At the HSE06+D3(BJ) level, monoclinic TaNb5C3Te6 in Cm (on the lattice of TaNb5C3Se6) shows a calculated bandgap energy of 0.00 eV.
At the HSE06 hybrid DFT level, hexagonal Pd2Pb3 in P63/mmc shows a bulk modulus K of 76 GPa.
At the DFT (PBEsol) level, tetragonal Zr2HfCu3 in P4/mmm shows a V/N of 16.6 Å3/atom.
At the HSE06 hybrid DFT level, tetragonal MnFe3S4 in P-42m (remark: doubtful) shows a calculated bandgap energy of 2.16 eV.
At the r2SCAN+D3(BJ) level, monoclinic C6H7NO3 in P21/m (at 1.5 GPa) shows a lowest optical-branch frequency at the BZ center (negative for an imaginary mode) of 66.94 cm^-1.
At the rVV10 level, triclinic C6H6Cl2N2O in P-1 shows a bulk modulus K of 16 GPa.
At the EAM (force field) level, FeCu2Au in R-3m (remark: without LO-TO splitting) shows a maximum zone-center phonon frequency (no LO-TO splitting) of 246 cm^-1.
According to r2SCAN meta-GGA, cubic TaNi in Pm-3m (remark: doubtful: a missing or small moment may come from starting with too little spin, or none) has a density of states within about 0.2 eV of the Fermi energy of 1.332 states/eV per atom and a mean Fermi speed of 3.413 10⁵ m/s.
According to HSE06 hybrid DFT, tetragonal CaAgGa3 in I-4m2 has a V/N of 20.2 Å3/atom.
According to DFT (PBEsol), PbTaNO2 in P4mm (on the lattice of CaTaNO2) (remark: doubtful) has an electron band mass of 0.51 m_e.
According to r2SCAN meta-GGA, rhombohedral Mn3Cr5Fe3Si5 in R3m (+1.5% biaxial strain in the (0001) plane) (remark: doubtful) has an a-axis lattice constant of 8.233 Å, a c of 10.04 Å, a calculated density of 6.196 g/cm^3, a mean NN distance of 2.460 Å, a shortest bond length from Si to its first coordination sphere of 2.394 Å and a longest Si bond length in the first coordination shell of 2.964 Å.
In the lab, unstrained ZrS3 (P21/m) shows a hole mass of 0.87 m_e (along b, nano-ARPES). According to r2SCAN meta-GGA, monoclinic ZrS3 in P21/m (+6.75% shear strain between [001] and [010]) has a harmonic mean of the directional hole effective masses of 0.929 m_e.
According to DSH, monoclinic GeClBr in C2/m (at 2 GPa) has a calculated bandgap energy of 3.60 eV.
According to HSE06 hybrid DFT, HfMo3Se2Te6 in P3m1 (-1.2% uniaxial strain along [0001]) has a calculated bandgap energy of 0.00 eV.
According to r2SCAN meta-GGA, rhombohedral CoPdO3 in R3c (R3 order with 100% unlike pairs) has a density of states within about 0.4 eV of the Fermi energy of 0.552 states/eV per atom and an energy relative to the R-3 ordering of 19.97 meV/atom.
At the rVV10 level, trigonal ordered SnS0.2Se1.8 in P3m1 (remark: without LO-TO splitting) shows a maximum zone-center phonon frequency (no LO-TO splitting) of 279 cm^-1.
According to DFT (PBEsol), Zr2N2O in I4/mmm (+2% biaxial strain in the (100) plane) has a c of 11.24 Å, a calculated density of 4.232 g/cm^3, a mean NN distance of 2.044 Å, a shortest bond length from N to its first coordination sphere of 2.141 Å, a longest N bond length in the first coordination shell of 2.173 Å and an εzz (z normal to the (100) plane) of -2.736 %.
According to r2SCAN+rVV10, trigonal Sn3Br4I2 in P-3m1 (+2% biaxial strain in the (0001) plane, other dimensions held) has a calculated bandgap energy of 2.08 eV.
According to r2SCAN+D3(BJ), hexagonal Sn3Se4Te2 in P-6m2 has an enthalpy of formation of -0.12 eV atom⁻¹.
According to rMS-RPBEl, tetragonal TiAu4 in I4/m (remark: doubtful: the average over energy may be far from the value at the Fermi level itself, and can even change the other way) has a density of states within about 0.2 eV of the Fermi energy of 0.611 states/eV per atom.
At the DFT-LDA level, hexagonal Hf2FeN in P63/mmc shows a net spin moment of 0.12 Bohr magnetons per atom.
At the DFT (PBEsol) level, Mn2O3 in R-3 shows a net spin moment of 1.57 Bohr magnetons per atom.
According to BEEF-vdW, monoclinic Cr3WTi2C6 in C2/m (-4.5% uniaxial strain along [010], other dimensions held) has a calculated bandgap energy of 0.00 eV.
At the r2SCAN meta-GGA level, hexagonal Pt2Te in P63/mmc shows a density of states within about 0.2 eV of the Fermi energy of 0.455 states/eV per atom, a Voigt–Reuss–Hill shear modulus of 47.36 GPa, a Young's modulus E in the Hill approximation of 129.5 GPa, an elastic constant C11 of 213.8 GPa, an elastic constant C12 of 134.2 GPa and an elastic constant C13 of 137.6 GPa.
According to DFT-LDA, SrMoO3 in Imma (+0.8% biaxial strain in the (001) plane) has a density of states within about 0.4 eV of the Fermi energy of 0.379 states/eV per atom.
At the DFT (PBEsol) level, orthorhombic RbLi2BrCl2 in Immm (remark: without LO-TO splitting) shows a maximum zone-center phonon frequency (no LO-TO splitting) of 333 cm^-1.
At the SCAN+rVV10 level, La3In4Ge2 in C2/m shows a density of states within about 0.2 eV of the Fermi energy of 0.360 states/eV per atom.
At the rVV10 level, monoclinic C7H4I2O in P21 shows a calculated lowest direct band-gap energy E_dir of 1.825 eV.
At the DFT (PBEsol) level, orthorhombic CoPd4NiSn2 in Amm2 shows an enthalpy of formation of -0.31 eV atom⁻¹.
At the DFT (PBEsol) level, ScMnRh2 in P4/mmm (remark: without LO-TO splitting) shows a maximum zone-center phonon frequency (no LO-TO splitting) of 266 cm^-1.
Experiment gives unstrained Lu2O3 (C, Ia-3) a refractive index of 1.927 (at 589 nm). At the TASK level, orthorhombic Lu2O3 in Cmcm (-3% biaxial strain in the (010) plane) shows a reflectance at 589 nm of 11.04 %, a refractive index at a wavelength of 589 nm of 1.995, an imaginary refractive index (589 nm) of 0.000, a refractive index at a wavelength of 193 nm of 2.304 and an imaginary refractive index (193 nm) of 0.301.
At the OFR2 level, CuZnBi in Cmcm shows a calculated bandgap energy of 0.00 eV.